Computed values

1. HfSiC2 in P3m1, No. 156, +2% [1-100] uniaxial strain: DFT (LDA) (remark: doubtful) hole mass (harmonic mean over directions) 1.615 m_e
2. diamond (carbon), pressurized to 12 GPa: GW (G0W0 from PBE) calculated band gap 5.56 eV [experimental value: C (diamond II, Fd-3m) at ambient pressure: band gap 5.47 eV]
3. Ga2PN in P-4m2, No. 115: SCAN (remark: doubtful: it includes the strain energy of another functional's geometry) energy of mixing from GaP and GaN in the F-43m structure 256.1 meV/atom
4. face-centered cubic platinum, pressurized to 6 GPa: DFT-PBE volume 15.2 Å³/atom [experimental value: Pt (Fm-3m) at ambient pressure: volume 15.08 Å³/atom (diffraction)]
5. Mg4Ag4SbAs3 in P-43m, No. 215: DFT-PBEsol calculated band gap 0.00 eV
6. γ-MoC in P-6m2, at 15 GPa: CHGNet 0.3.0 (machine-learned potential) volume 10.1 Å³/atom
7. NaYSe2 in R-3m, No. 166: DFT-PBEsol (remark: without LO-TO splitting) highest zone-center phonon 218 cm-1
8. Ca2PbN2 in I4/mmm, No. 139: PET-OMat-S (machine-learned potential) bulk modulus 80 GPa
9. Pd2CuIn in P-6m2, No. 187: DFT-r2SCAN resistivity times mean free path, ρλ (in the basal plane) 10.78 10⁻¹⁶ Ω m², resistivity times mean free path, ρλ (along c) 12.97 10⁻¹⁶ Ω m²
10. rock-salt potassium bromide: PBE+D3 hole mass (harmonic mean over directions) 1.348 m_e
11. TlYS2 in R-3m, No. 166: PBE0@PBE calculated smallest direct gap 3.978 eV
12. purple plague (AuAl2) in Fm-3m, No. 225, pressurized to 10 GPa: DFT-r2SCAN electron-phonon coupling constant λ 0.318, electrons' mean free path at 300 K 20.41 nm